DFT results

## CaPbF$_{4}$ (P4/nmm)
HSE06@PBE results
calculated E$_{g}$^dir: 5.283 eV

## antifluorite Na$_{2}$S
DFT (LDA) results
incompressibility: 33 GPa
observed: bulk modulus = 49.4 GPa (antifluorite)

## Ag$_{2}$TeO$_{3}$ (C2/m), -3% uniaxial strain along [100]
DFT-PBE results
remark: doubtful: it relaxed to a cell whose proportions differ from the given one's by over 8%
average volume per atom: 20 Å³ per atom
observed: unstrained Ag2TeO3 (P21/c): volume = 15.13 Å³/atom (diffraction)

## K3Cl2Br (I4/mmm), +2% uniaxial strain along [110]
HSE06@PBE results
calculated energy gap: 5.9 eV

## ordered Mg$_{0.5}$Hg$_{0.5}$S (R3m), -2.4% uniaxial strain along [11-20]
PET-MAD-S 1.6 (machine-learned potential) results
average volume per atom: 24 Å³ per atom

## Li$_{2}$CdPb (Fm$\bar{3}$m)
DFT-PBEsol results
incompressibility: 37 GPa

## InBAl2P4 (Pm)
GFN1-xTB (tight binding) results
remark: without LO-TO splitting
highest Γ-point phonon frequency: 566 1/cm

## TaSF$_{2}$ (P4/mmm), +2% biaxial strain in the (001) plane
DFT-PBEsol results
calculated energy gap: 0.0 eV